Calculated properties

Q: What does DFT (r2SCAN) give for chalcopyrite LiGaTe2?
A: The density is 4.58 g cm⁻³, the energy relative to the most stable decomposition products is -30 meV/atom and the E_coh is 2.98 eV atom⁻¹.

Task: estimate the DFT (r2SCAN) result for a (0001)-oriented surface of NiTa3S6 (nickel tantalum sulfide) (space group P6322) (another cut).
Answer: surface energy per unit area 0.56 J/m^2

Task: estimate the hybrid DFT (HSE06) result for NaYMo2O8 (sodium yttrium molybdenum oxide) (space group I-4).
Answer: HSE06 bulk modulus 80.4 GPa, modulus of rigidity from HSE06 39 GPa and Young's modulus E from the HSE06 hybrid functional 100 GPa

Task: estimate the r²SCAN+rVV10 result for Cs2TlYBr6 (cesium thallium yttrium bromide) (space group Fm-3m).
Answer: density 4.24 g cm⁻³, energy relative to the most stable decomposition products 47 meV/atom and E_coh 3.60 eV atom⁻¹

Q: What does r²SCAN+DMFT at 600 K give for SrNi4O8 (strontium nickel oxide) (space group R-3m)?
A: The fractional character of one magnetic ion type at the poorer band-gap edge from DMFT is 0.00 %.

Q: What does r²SCAN+DMFT at 600 K with a fixed double counting give for B2 RuAl (space group Pm-3m)?
A: The spectral weight on magnetic ions normalised to the total at the poorer edge of the DMFT energy gap, assigned 0 if there is no gap or a broad band sets it is 0.00 %.

Q: What does r²SCAN+U give for Ti2VO4 (titanium vanadium oxide) (space group C2/c)?
A: The mean atomic volume is 11.3 Å³ per atom.

Q: What does DFT (r2SCAN) give for U3O8(OH)2 (space group P-1)?
A: The density is 6.72 g cm⁻³, the energy relative to the most stable decomposition products is 0 meV/atom and the E_coh is 6.10 eV atom⁻¹.

Task: estimate the DFT (r2SCAN) result for stannite-type Ag2ZnSnS4.
Answer: mean atomic volume 22.9 Å³ per atom

Q: What does hybrid DFT (HSE06) give for ZnBeGe2N4 (space group I-4)?
A: The computed direct band gap is 3.83 eV.

Q: What does the RPA on a second structure type (on r²SCAN's orbitals) give for half-Heusler ScPdSb (space group F-43m)?
A: The relative energy of the ZrBeSi-type phase in the random-phase approximation is 233 meV/atom and the absolute energy difference with respect to the ZrBeSi-type polymorph in the random-phase approximation is 233 meV/atom.

Q: What does diffusion Monte Carlo on cohesion (with LDA's fixed nodes) give for Ba2O(SO4) (space group C2/m)?
A: The E_coh (DMC) is 5.03 eV atom⁻¹.

Q: What does diffusion Monte Carlo on cohesion (with LDA's fixed nodes) give for Ba3P2S8 (space group P-3m1)?
A: The E_coh (DMC) is 4.20 eV atom⁻¹.

Q: What does DFT (r2SCAN) give for Ca2GdTaO6 double perovskite?
A: The density is 6.43 g cm⁻³, the energy relative to the most stable decomposition products is 15 meV/atom and the E_coh is 6.73 eV atom⁻¹.

Q: What does DFT (r2SCAN) give for YZrF7 (yttrium zirconium fluoride) (space group P21)?
A: The net magnetization is 0.00 μB/atom.

Task: estimate the r²SCAN+rVV10 result for In2GeSb2 (space group C2/m).
Answer: enthalpy of formation 0.12 eV atom⁻¹

Q: What does the RPA on the bulk modulus (on r²SCAN's orbitals) give for Zn2SnS4 (zinc tin sulfide) (space group I-42m)?
A: The random phase approximation (RPA) bulk modulus B is 44 GPa.

Task: estimate the DFT (r2SCAN) result for Hf2Al3 (space group Fdd2).
Answer: enthalpy of formation -0.48 eV atom⁻¹

Q: What does hybrid DFT (HSE06) give for Ag2I3Br (space group P-1)?
A: The computed direct band gap is 1.74 eV.

Q: What does DFT (r2SCAN) give for monoclinic In2Ge2O7?
A: The modulus of rigidity (G) is 54 GPa and the Young's modulus E is 144 GPa.

Task: estimate the hybrid DFT (HSE06) result for V8O (vanadium oxide) (space group P42/mnm).
Answer: computed energy gap 0.00 eV

Q: What does DFT (r2SCAN) give for the Sc-Mg-Co compound Sc5MgCo4 (space group P4/mmm)?
A: The enthalpy of formation is -0.27 eV atom⁻¹.

Task: estimate the DFT (r2SCAN) result for Ba4Sr2Y3Sb3O18 (space group P1).
Answer: net magnetization 0.00 μB/atom

Q: What does DFT (r2SCAN) give for ScGeSe3 (space group R-3)?
A: The net magnetization is 0.00 μB/atom.

Task: estimate the DFT (r2SCAN) result for the Ca-Mg-Ni compound Ca3Mg2Ni13 (space group R-3m).
Answer: density 6.25 g cm⁻³, energy relative to the most stable decomposition products 19 meV/atom, E_coh 4.01 eV atom⁻¹ and density of states at the Fermi energy 0.71 per eV per atom

Task: estimate the derived from diffusion Monte Carlo on cohesion (with LDA's fixed nodes) and from the RPA on formation and cohesion (on r²SCAN's orbitals) result for SrAl2Sb2O7 (space group R-3).
Answer: amount by which the random phase approximation underestimates the cohesive energy 0.21 eV atom⁻¹

Q: What does r²SCAN+rVV10 give for a (20-21)-oriented surface of SrCd2As2 (strontium cadmium arsenide) (space group P-3m1)?
A: The surface energy per unit area is 0.74 J/m^2.

Task: estimate the r²SCAN+U result for post-perovskite Fe2O3.
Answer: mean atomic volume 9.6 Å³ per atom
Experimentally, Fe2O3 (R-3c) has a volume of 10.06 Å³/atom (diffraction).

Task: estimate the DFT (r2SCAN) result for the Nb-Rh compound NbRh (space group P4/mmm).
Answer: density 10.40 g cm⁻³, energy relative to the most stable decomposition products 0 meV/atom, E_coh 6.39 eV atom⁻¹ and density of states at the Fermi energy 0.79 per eV per atom

Task: estimate the DFT (r2SCAN) result for anti-K2NiF4-type Ba4As2O.
Answer: bulk modulus B 42 GPa

Task: estimate the DFT (r2SCAN) result for rock-salt ScS (space group Fm-3m).
Answer: modulus of rigidity (G) 58.9 GPa and Young's modulus E 149 GPa

Q: What does G0W0@r²SCAN give for C2F6 (space group C2/m)?
A: The computed minimum direct band gap (G0W0+SOC) is 14.97 eV and the computed Eg,dir − Eg (G0W0+SOC) is 0.73 eV.